Simulation summary

| Formula | Symmetry | Case | Functional | Remark | Result | measured |
|---|---|---|---|---|---|---|
| PaCl4 | I41/amd, No. 141 | - | r²SCAN+rVV10 | - | max. atomic moment 0.92 Bohr magnetons; saturation magnetic polarisation J_s 0.00 T; magnetic energy difference ΔE = E_other − E_FM (lowest-energy other order) -3 meV per magnetic atom | - |
| ZrO2 | P21/m | - | DFT-r2SCAN | - | energy relative to the most stable decomposition products 20 meV atom⁻¹ | - |
| TbNi2H6 | P4/mmm, No. 123 | - | DFT-r2SCAN | 4f moments left out | net magnetization 0.0 Bohr magnetons per atom | - |
| La3AgGeSe7 | P63, No. 173 | - | DFT-r2SCAN | - | static ε_r 16 | - |
| NaCl-type SnSe (100) | - | - | r²SCAN+rVV10 | - | surface formation energy 0.3 J m⁻² | - |
| TlIrO3 | R-3, No. 148 | - | DFT-r2SCAN | - | hyperbolic bandwidth 0.00 eV; chroma 11; L* colour parameter 50; CIELAB a* 11; b* (yellowness/blueness) -2; smallest principal value of ħω_p 0.41 eV | - |
| GaSbO4 | Cmmm, No. 65 | - | r²SCAN, averaged at 300 K | - | mean hole effective mass m_h* 1.48 m_0 | - |
| FeTeSe | Pmn21, No. 31 | - | DFT-r2SCAN | - | mass per unit volume 7.72 g/cm³; energy relative to the most stable decomposition products 116 meV atom⁻¹; cohesive energy 3.31 eV/atom | - |
| HfN | P63/mmc, No. 194 | - | DFT-r2SCAN | - | mass per unit volume 13.26 g/cm³; cohesive energy 7.10 eV/atom; total DOS at the Fermi energy 0.303 per eV per atom | HfN (NaCl type, Fm-3m): cohesive energy = 8.03 eV per atom; HfN (cubic, Fm-3m): density = 13.8 g/cm³ (298 K) |
| Y3BiO4Cl4 | Pmm2 | - | r²SCAN+rVV10 | - | mass per unit volume 5.47 g/cm³; energy relative to the most stable decomposition products -6 meV atom⁻¹; cohesive energy 5.70 eV/atom | - |
| Sc2HfO | P63/mmc, No. 194 | - | DFT-r2SCAN | - | line resistivity at 8 nm linewidth and 300 K (square cross-section, r2SCAN) 50.9 μΩ·cm | - |
| 1T-Lu2CCl2 | P-3m1 | - | r²SCAN+rVV10 | - | electron effective mass for density of states calculations 1.44 m_0; minimum directional electron effective mass 0.33 m_0; largest principal value of the conduction-band effective mass tensor 1.99 m_0; vertical energy gap from the conduction band edge to the next band up 3.77 eV; density of states effective mass of holes m_dh 4.92 m_0; lowest hole effective mass in any crystal direction 1.67 m_0 | - |
| ThNi2B6 | Immm | - | DFT-r2SCAN | - | shear modulus of elasticity 142 GPa; E-modulus 355 GPa | - |
| SrUON2 | Imma | - | r²SCAN, of the electrons alone, at long wavelengths | - | refractive index 2.925; birefringence 0.727 | - |
| Li11Cu7Sb2 | P-3m1 | - | r²SCAN, from the optical spectrum | - | Drude plasma frequency 3.47 eV | - |
| C15 LaRu2 | Fd-3m, No. 227 | - | r²SCAN+rVV10 | - | volume per atom 19 Å³/atom | volume = 19.05 Å³/atom (diffraction) |
| cubic Mg2Sn | - | start: HSE06 | GW (G0W0 from HSE06) | - | calculated band gap E_g 0.5 eV | band gap = 0.36 eV (antifluorite, 0 K) |
| Na4Ti3OsO12 | Pc, No. 7 | - | DFT-r2SCAN | - | mass per unit volume 4.68 g/cm³; energy relative to the most stable decomposition products 37 meV atom⁻¹; cohesive energy 5.37 eV/atom | - |
| Tm4IrHg3 | Im-3m, No. 229 | - | a learned potential, quasi-harmonic to first order, on a structure that the potential relaxed and DFT didn't | - | MLIP-predicted c-axis CTE at 300 K 14.8 ppm/K | - |
| InGe2Cl6F | P-6m2, No. 187 | - | DFT-HSE06 | - | calculated band gap E_g 2.4 eV | - |
| TlMg2SbTe4 | R-3m | - | DFT-r2SCAN | - | electronic dielectric constant 15.52 | - |
| Zn2GeSe4 | I-42m, No. 121 | - | r²SCAN+rVV10 | - | volume per atom 24 Å³/atom | - |
| ordered Mg0.75Zn0.25 | Cmcm, No. 63 | - | DFT-r2SCAN | - | volume per atom 20 Å³/atom | - |
| InOCl | Pmmn, No. 59 | - | HSE06+D3 | - | volume per atom 19 Å³/atom | - |